First-principles data

When LaIrP in I4_1md is calculated with DFT-HSE06, the formation enthalpy is -1.34 eV per atom. When InGa3PSb2As in Pmm2 (-3% uniaxial strain along [001]) is calculated with DFT-r2SCAN, the mean atomic volume is 26.2 A^3/atom. We ran SevenNet-l3i5 (machine-learned potential) on Hf2CAs in P6_3/mmc (remark: without LO-TO splitting) and found that its ω_max(Γ) is 542 cm⁻¹. In experiments on Co2FeGa (Fm-3m), the volume is 11.80 Å³/atom (diffraction). We ran DFT-PBEsol on Co2FeGa in P4/mmm and found that its mean atomic volume is 11.2 A^3/atom. When BePbN2 in I-42d is calculated with DFT (LDA), the mean atomic volume is 11.6 A^3/atom. As measured, unstrained SiS2 (bulk chain structure of edge-sharing tetrahedra, Ibam) has a highest zone-centre phonon of 630 cm⁻¹ (Raman). When orthorhombic SiS2 (+1.5% uniaxial strain along [100]) is calculated with HSE06+D3 (remark: without LO-TO splitting), the ω_max(Γ) is 637 cm⁻¹. When Mg2HgZnTe3Se in Pm is calculated with DFT-PBEsol (remark: doubtful), the static dielectric constant is 12.0. When LiBiS2 in R-3m is calculated with PET-OMAD-S (machine-learned potential), the formation enthalpy is -0.63 eV per atom. When TiMoSi3C5 in P3m1 (+1% biaxial strain in the (0001) plane) is calculated with DFT-HSE06, the electronic DOS in a window of about ±0.2 eV centered on the Fermi energy is 0.211 states/eV per atom. When Ca6SSe5 in C2/m is calculated with PET-OMat-S+D3(BJ) (machine-learned potential), the Debye temperature derived from elastic moduli is 354.4 K. We ran SG4 on NaIrTe2 in P-3m1 and found that its Debye temperature derived from elastic moduli is 212.2 K. When Mo2Ru4IrAl in R-3m is calculated with MACE-MPA-0 (machine-learned potential), the Voigt–Reuss–Hill shear modulus is 112.2 GPa, the VRH-averaged elastic modulus E is 301.1 GPa, the c11 is 532.2 GPa, the c12 is 289.0 GPa, the c13 is 177.9 GPa and the c33 is 521.1 GPa. We ran DFT-r2SCAN on Cu4TiTe4 in I-42m (at 4 GPa) (remark: without LO-TO splitting) and found that its ω_max(Γ) is 297 cm⁻¹. When ZnPt2In in Pmm2 (+0.5% biaxial strain in the (010) plane) is calculated with LDA (VWN), the calculated E_gap is 0.00 eV. We ran DFT-PBEsol on CsLi2P in R-3m and found that its ρ_calc is 2.996 g/cc, its mean distance to the closest neighbouring atom is 2.705 Å, its cell length a is 4.333 Å, its c lattice constant is 18.18 Å and its mean distance d_avg of the 6 nearest atoms from the P site is 2.514 Å. When Al2In in C2/m is calculated with DFT (LDA) (remark: doubtful), the ⟨v_F⟩ is 13.74 10⁵ m/s. When Ba3CaSi8 in R32 is calculated with DFT-r2SCAN, the highest Γ-point phonon frequency of the simulation cell is 396.8 cm⁻¹ and the E_mix (ref. BaSi2 and CaSi2, both P4332) is 5.736 meV per atom. We ran DFT-PBEsol on LaCu2Al in R-3m and found that its bulk elastic modulus is 79 GPa. We ran HSE06+D3(BJ) on NbMo3Se8 in P-6m2 and found that its c33 is 87.14 GPa, its c44 is 27.57 GPa and its ν_VRH is 0.209. We ran r2SCAN+D3(BJ) on BiSb3STe5 in Pm (remark: without LO-TO splitting) and found that its ω_max(Γ) is 184 cm⁻¹. We ran DFT-PBEsol on RbMgAsBr5Cl in P1 and found that its transverse acoustic velocity v_T in polycrystalline form is 1.347 km s⁻¹ and its Debye temperature derived from elastic moduli is 139.2 K. We ran rMS-RPBEl on Rb2NaAgTiSe4 in C222 and found that its directionally averaged hole effective mass (harmonic mean) is 1.146 m₀. We ran r2SCAN+D3(BJ) on TiMoSSe3 in P3m1 (+0.8% biaxial strain in the (0001) plane) and found that its electronic DOS in a window of about ±0.2 eV centered on the Fermi energy is 0.333 states/eV per atom, its strain energy is 1.718 meV per atom and its mean biaxial stress (tension positive) is 1.628 GPa. When In3BiSb4O12 in P1 is calculated with DFT-r2SCAN, the average ε_∞ is 4.279 and the long-wavelength index of refraction (isotropic average) is 2.069. When Hf4AlB2Te in P-6m2 is calculated with DFT-PBEsol, the c33 is 206.1 GPa, the c44 is 94.73 GPa, the ν_VRH is 0.229, the polycrystalline longitudinal elastic wave velocity v_l is 4.666 km s⁻¹, the transverse acoustic velocity v_T in polycrystalline form is 2.767 km s⁻¹ and the Debye temperature derived from elastic moduli is 349.2 K. We ran rev-vdW-DF2 on SnPtS4 in P-3m1 and found that its directionally averaged hole effective mass (harmonic mean) is 1.210 m₀, its Voigt–Reuss–Hill shear modulus is 26.72 GPa, its VRH-averaged elastic modulus E is 66.17 GPa, its c11 is 157.3 GPa and its c12 is 45.42 GPa. When HfZrGe in P4/nmm is calculated with BEEF-vdW, the mean atomic volume is 20.1 A^3/atom. We ran DFT-r2SCAN on V5Cu in Cmmm and found that its ρ_calc is 6.794 g/cc, its mean distance to the closest neighbouring atom is 2.491 Å, its cell length a is 4.285 Å, its unit-cell parameter b is 12.02 Å, its c lattice constant is 3.021 Å and its mean distance d_avg of the 14 nearest atoms from the Cu site is 2.747 Å. We ran rVV10 on WO2Cl2 in Pmc2_1 (-2% biaxial strain in the (100) plane) and found that its strain energy is 9.716 meV per atom and its mean biaxial stress (tension positive) is -3.554 GPa. We ran DFT-r2SCAN on NbPt3 in P6_3/mmc and found that its calculated E_gap is 0.00 eV. When ZrNb2N in P4/nmm is calculated with HSE12s, the frequency of the lowest Γ-point optical mode (negative values denote imaginary frequencies) is 86.06 cm⁻¹. We ran DFT-PBEsol on BaY2Si6 in R-3m and found that its mean atomic volume is 20.3 A^3/atom.